First-principles data

With DFT-PBE, we obtain for Hf2 O8 Si1 Sn1 (space group Cmm2, #35) (remark: doubtful: it includes the strain energy of another functional's geometry) a ΔEf of -2.68 eV per atom. With r2SCAN+rVV10, we obtain for Mg1 O2 Sn1 (space group P4/nmm, #129) a ΔEf of -2.01 eV per atom. Calculations on S5 Se3 Sn4 (space group Pm, #6) (Pm atomic arrangement with 54% mixed pairs) with PBE+D3(BJ) yield a ΔEf of -0.46 eV per atom. Calculations on Ba1 Fe2 Ge2 O8 (space group P-3c1, #165) with PBE+U yield a ΔEf of -2.19 eV per atom. Calculations on TiSi3O8 (space group P-4m2) with DFT-PBEsol yield a ΔEf of -2.87 eV per atom. Calculations on C1 Mo1 N2 Nb2 (space group P3m1, #156) with DFT-PBEsol yield a ΔEf of -0.75 eV per atom. Calculations on C1 Zr1 (space group P63mc, #186) (P63mc starting geometry (form 2)) with DFT-PBEsol yield a ΔEf of -0.29 eV per atom. Measurements on C1 Zr1 (NaCl type, Fm-3m) find a formation enthalpy of -45 kcal/mol, or -0.976 eV/atom. With DFT-PBE, we obtain for Mo1 N2 W1 (space group P-3m1, #164) a ΔEf of -0.31 eV per atom. Calculations on F6 Lu1 Sc1 (space group P-3m1, #164) with DFT-PBEsol yield a ΔEf of -3.91 eV per atom. With SevenNet-l3i5 (machine-learned potential), we obtain for Cr1 N2 Ti1 (space group P-6m2, #187) a ΔEf of -0.96 eV per atom. With DFT-PBEsol, we obtain for Al1 Bi1 O6 Sr2 (space group P4/mmm, #123) a ΔEf of -2.25 eV per atom. With DFT (LDA), we obtain for As1 Cs6 P1 (space group P-6m2, #187) (remark: doubtful: it includes the strain energy of another functional's geometry) a ΔEf of -0.27 eV per atom. Calculations on Fe2SSe (space group P-6m2) with DFT-PBE yield a ΔEf of -0.12 eV per atom. Calculations on Cl1 I1 Li2 (space group R-3m, #166) with PET-OMat-S (machine-learned potential) yield a ΔEf of -1.58 eV per atom. Calculations on Hf2 S2 Se1 Te1 (space group Cm, #8) with rev-vdW-DF2 yield a ΔEf of -1.39 eV per atom. Calculations on α-cristobalite SiO2 (space group P41212) with DFT-r2SCAN yield a ΔEf of -3.05 eV per atom. Experimentally, it has a formation enthalpy of -909.5 kJ/mol (α-cristobalite, 298 K). With MACE-MPA-0 (machine-learned potential), we obtain for TiZrO4 (space group P4/nbm) a ΔEf of -3.31 eV per atom. In experiments on TiZrO4 (Pbcn), the formation enthalpy is -2024.1 kJ/mol (298 K). With rev-vdW-DF2, we obtain for Bi1 Ga1 Ge2 S5 (space group P3m1, #156) (remark: doubtful: it relaxed to a cell whose proportions differ from the given one's by over 8%) a ΔEf of -0.41 eV per atom. With DFT-PBEsol, we obtain for cubic perovskite KTaO3 (relaxed from P4/mbm) a ΔEf of -2.72 eV per atom. Experiment gives it a formation enthalpy of -1408 kJ/mol (perovskite, powder, calorimetry). Calculations on N1 Si1 V1 W1 (space group Pmm2, #25) with SevenNet-0 (machine-learned potential) yield a ΔEf of -0.36 eV per atom. Calculations on N7 Nb5 Ta2 (space group C2/m, #12) with DFT-PBE (remark: doubtful: it includes the strain energy of another functional's geometry) yield a ΔEf of -0.97 eV per atom. Calculations on Ag4 Al1 O6 V1 (space group F222, #22) with DFT (LDA) (remark: doubtful: it includes the strain energy of another functional's geometry) yield a ΔEf of -1.50 eV per atom. Calculations on Co3 F12 K2 Ti1 (space group R-3m, #166) with PBE+U yield a ΔEf of -2.91 eV per atom. With DFT-PBEsol, we obtain for BaSrNb2O6 (space group Fm-3m) a ΔEf of -2.96 eV per atom. Calculations on Co1 Cu1 (space group R-3m, #166) with PW91 (remark: doubtful: it includes the strain energy of another functional's geometry) yield a ΔEf of 0.16 eV per atom. Calculations on O6 Sn1 Sr2 Ti1 (space group C2/m, #12) with SevenNet-l3i5 (machine-learned potential) yield a ΔEf of -2.68 eV per atom. Calculations on Pt1 Se4 Ti1 (space group P-3m1, #164) with DFT (LDA) (remark: doubtful: it includes the strain energy of another functional's geometry) yield a ΔEf of -0.75 eV per atom. With RPBE, we obtain for HfRuN2 (space group P4/mmm) a ΔEf of -0.38 eV per atom. Calculations on Li4 Nb1 O4 (space group I4/m, #87) with DFT-PBE yield a ΔEf of -2.19 eV per atom. With DFT-PBE, we obtain for InGaSTe (space group Pm) a ΔEf of -0.39 eV per atom. Calculations on F7 Ni1 Rb1 Zr1 (space group Cmcm, #63) with PBE+U yield a ΔEf of -3.40 eV per atom. With PET-OMAD-S (machine-learned potential), we obtain for Cd5 S5 Se1 Zn1 (space group P3m1, #156) a ΔEf of -0.63 eV per atom.